formula	space group	case	method	remark	result	observed
fcc Sb	Fm-3m	-	PBE	-	volume 28.6 Å³/atom	volume = 24.49 Å³/atom (diffraction)
Bi2Te2Se	R-3m	-4.5% isotropic strain within the (0001) plane	HSEsol	-	calculated smallest direct gap 0.702 eV	Bi2Te2Se (R-3m): band gap = 0.3 eV (n-type)
Tl (thallium metal)	P6_3/mmc	-	PBE	-	resistivity times mean free path, ρλ (in the basal plane) 13.50 10⁻¹⁶ Ω m²; resistivity times mean free path, ρλ (along c) 9.080 10⁻¹⁶ Ω m²; Poisson's ratio (Hill average) 0.411; longitudinal speed of sound in a polycrystal 1.765 km/s; transverse speed of sound in a polycrystal 0.686 km/s; elastic Debye temperature 73.67 K	Poisson's ratio = 0.45 (polycrystal, 295 K), longitudinal speed of sound = 1630 m/s (293 K), transverse speed of sound = 480 m/s, Debye temperature = 79 K (0 K, calorimetric, low-temperature limit)
ZrTaWSi6	P2	-	r²SCAN	-	formation energy -0.39 eV/atom	-
rhombohedral lanthanum orthoferrite	-	ferromagnetic	optB86b-vdW	-	magnetic moment 0.57 μB/atom	LaFeO3 (orthorhombic perovskite, Pnma): saturation moment per atom = 0.0088 μB (single crystal, in a saturating field, weak ferromagnetic moment of canted antiferromagnet, bulk)
MnGa4	Im-3m	-	MACE-MPA-0 (machine-learned potential)	-	volume 17.9 Å³/atom	-
rock-salt zirconium mononitride	-	(001) plane strained biaxially by +2.4%, remaining dimensions unchanged	PBEsol+SOC	-	density of states within about 0.2 eV of the Fermi level 0.353 states/eV per atom; mean Fermi velocity 9.581 10⁵ m/s	-
Sr2TiPbO6	P4/mmm	-	MACE-MPA-0 (machine-learned potential)	-	shear modulus (Hill average) 72.24 GPa; Young's modulus (Hill average) 184.2 GPa; elastic constant C11 235.1 GPa; elastic constant C12 97.93 GPa; elastic constant C13 78.78 GPa; elastic constant C33 244.6 GPa	-
Na2Mn3BiO8	R-3m	-	PBE+U	-	magnetic moment 0.00 μB/atom	-
W (tungsten)	Im-3m	-	rev-vdW-DF2	-	elastic constant C44 141.7 GPa; Poisson's ratio (Hill average) 0.297; longitudinal speed of sound in a polycrystal 5.207 km/s; transverse speed of sound in a polycrystal 2.798 km/s; elastic Debye temperature 370.5 K	C44 = 151 GPa (bcc, single crystal, 298 K), Poisson's ratio = 0.29 (soft), longitudinal speed of sound = 5.22 km/s (polycrystal, 295 K), transverse speed of sound = 2.879 km/s (bcc, polycrystal), Debye temperature = 400 K (calorimetric, low-temperature limit)
Au2CuInSn4	P2/m	-	optB86b-vdW	-	density of states within about 0.2 eV of the Fermi level 0.427 states/eV per atom	-
MnFe2Ni3	P4/mmm	-	PET-OMat-S (machine-learned potential)	without LO-TO splitting	highest zone-center phonon 276 cm-1	-
ordered In0.4Ga0.2Al0.4As	R3m	-	PBEsol	-	calculated smallest direct gap 0.172 eV	-
WTiO4	Cmmm	-	PBE	-	density of states within about 0.2 eV of the Fermi level 0.630 states/eV per atom	-
Y3InGa3AlN8	Pm	ε_[001] = +1%, uniaxial	HSE06@PBE	-	calculated band gap 2.17 eV	-
VZr2NbSi4	Pmmm	-	PET-MAD-S 1.6 (machine-learned potential)	-	lowest optical phonon at the zone centre (negative if imaginary) -139.3 cm⁻¹	-